DFT results

Q: What does HSE06 give for B2NP [Pmc21] (-3.6% biaxial strain in the (100) plane)?
A: The theoretical energy gap is 1.51 eV.

Task: estimate the r2SCAN+SOC result for the Nb-Ga compound NbGa3 [I4/mmm].
Answer: D(E) averaged from about 0.4 eV below to about 0.4 eV above EF 0.160 states/eV per atom

Task: estimate the HISS result for the W-Rh compound W2Rh [Fd-3m].
Answer: compression modulus 273 GPa

Task: estimate the r²SCAN result for K3RbBr4F4 [Amm2].
Answer: ΔEf -2.02 eV/atom

Task: estimate the r²SCAN result for GaIn2AlS2Se4 [P1].
Answer: ΔEf -0.81 eV/atom

Task: estimate the SCAN+rVV10 result for titanium(IV) sulfide (TiS2) [P42/mnm].
Answer: cell volume per atom 19.5 Å^3/atom
Experiment gives TiS2 (C2/m) a volume of 39.12 Å³/atom (diffraction).

Task: estimate the LDA result for Ba4SiP [P4/mmm].
Answer: theoretical energy gap 0.00 eV

Q: What does LDA give for the lithium strontium antimonide Li4SrSb2 [R-3m]?
A: The cell volume per atom is 21.7 Å^3/atom.

Q: What does Hartree-Fock give for the copper scandium aluminum selenide Cu2ScAlSe4 [I-42m] (+1.5% (001) biaxial strain)?
A: The E(ε) − E(0) is 2.451 meV/atom and the half-trace of the in-plane stress tensor (compression negative) is 1.036 GPa.

Q: What does HISS give for Ge2STe3 [Cm] (+1.6% (001) biaxial strain) (remark: doubtful: a label or description may not fit the structure that was computed)?
A: The theoretical energy gap is 1.02 eV.

Q: What does PBEsol+DMFT give for Cs2MnF2Cl4 [I4/mmm]?
A: The maximum long-time d-shell magnetic moment in the paramagnetic phase is 3.142 Bohr magnetons and the largest instantaneous d-shell magnetic moment is 3.333 Bohr magnetons.

Q: What does r²SCAN give for KRbAs2F8 [C2]?
A: The compression modulus is 19 GPa.